Ru, film, in (10-10) orientation,, ~9 Å thick, outermost Ru replaced by Pd
functional: LDA
density of states within about 0.2 eV of the Fermi level: 1.219 states/eV per atom

Pd in Fm-3m, (111) surface, 18.2 Å film
functional: r²SCAN
work function: 5.21 eV
measured: work function 5.44 eV ((111) face)

Co2NiSi6 in P-3m1, Si_Co^{0} defect, 36 atoms per supercell, pure elements as reference
functional: PW91
remark: doubtful: it includes the strain energy of another functional's geometry
formation energy: 3.30 eV

VAlBi in P3112
functional: SevenNet-0 (machine-learned potential)
formation energy: 0.26 eV/atom

MnFe3 in P-6m2
functional: PW91
density of states within about 0.2 eV of the Fermi level: 1.227 states/eV per atom
mean Fermi velocity: 3.252 10⁵ m/s

GeSiN2O in Cm, Ga_Si defect, 1 of 6 replaced
functional: PBEsol
remark: doubtful
net spin moment of the cell: 0.987 μB

IrRhAl2(1 1 0) in P4/mmm, film thickness 6.3 Å
functional: PBEsol
density of states within about 0.2 eV of the Fermi level: 0.466 states/eV per atom

InAlO3 in R32
functional: PBEsol
formation energy: -2.39 eV/atom

vacancy-ordered double perovskite Cs2PtI6, Ga_Pt defect, 1 of 4 replaced
functional: PBEsol
substitution energy: -0.36 eV

Hf2ZrTiO8 in I-4, V_O^{0} defect (4-fold site), 24-site supercell
functional: PBE
computed widest gap near the Fermi level: 2.523 eV
computed gap between filled and empty levels: 0.473 eV

CdZnO2 in P3m1, V_Cd^{0} defect (site 2 of 3), 36 atoms per supercell, pure elements as reference
functional: PBEsol
formation energy: 4.78 eV

epsilon-MoO3, isolated sheet, 1 monolayer
functional: HSE06@PBE
computed smallest direct gap: 4.148 eV
measured: MoO3 (orthorhombic alpha-MoO3, Pnma): smallest direct gap 3.2 eV (nanostructure, diffuse reflectance spectroscopy)